DFT results

formula	symmetry	functional	remark	static dielectric constant κ	measured
Cu2FeSe4Si	I-42m, no. 121	r2SCAN and PBEsol+U	-	11.9	-
Ba4CaF10	I4/m	r2SCAN	-	8.2	-
K4O4Pb	P-1, no. 2	r2SCAN	-	7.7	-
C4H7LiO2	P2_1/c, no. 14	r2SCAN and r2SCAN+rVV10	-	3.0	-
Co2O7P2	P-1, no. 2	PBEsol+U	-	10.1	-
La4O9Sr3	Cc, no. 9	r2SCAN	-	27.0	-
S3Sn2Tl2	C2/c, no. 15	r2SCAN and r2SCAN+rVV10	-	108.0	-
MnN4H8Cl2	C2/m	r2SCAN+rVV10 and HSE06	-	5.7	-
CuF6Ti	P-1, no. 2	r2SCAN and HSE06	-	7.8	-
Sr2FeO3	Immm	r2SCAN+U and HSE06	-	13.8	-
chalcopyrite CuGaS2	-	r2SCAN	-	9.8	static permittivity = 8.5 (5 K, analysis of the exciton absorption edge)
orthorhombic AsCa3N	-	r2SCAN	-	24.6	-
Ba7Nb3O15	P1, no. 1	r2SCAN and HSE06	-	22.9	-
Ba4CCaCu2O9	Amm2, no. 38	r2SCAN	Its Cu is formally divalent, but has no moment here. Opposed spins weren't tried, and may lie lower and have a far wider gap, so this state and its values may be false	14.5	-
CuS3ScSr	Cmcm, no. 63	r2SCAN	-	17.5	-
Ba2O6PrSb	R-3, no. 148	r2SCAN	-	22.2	Ba2O6PrSb (Fm-3m): static permittivity = 14.21 (at 1 MHz)
CuN6O12PbTl2	Fmmm, no. 69	r2SCAN and HSE06	-	15.5	-
Cu3N	Pm-3m, no. 221	r2SCAN	-	12.9	-
F6FeLiMn	P321, no. 150	r2SCAN+U and HSE06	-	8.0	-
BiF6Na	R-3, no. 148	r2SCAN	-	4.2	-
LuNiO3	P2_1/c, no. 14	r2SCAN+U and PBEsol+U	-	28.8	-
As2Rb2Sn	Ibam, no. 72	r2SCAN and r2SCAN+rVV10	-	10.5	-
Ca5SnTe6	C2/m	r2SCAN and r2SCAN+rVV10	-	16.8	-
β-K2SO4-type Cl4CoRb2	-	r2SCAN+U+rVV10 and HSE06	-	7.9	-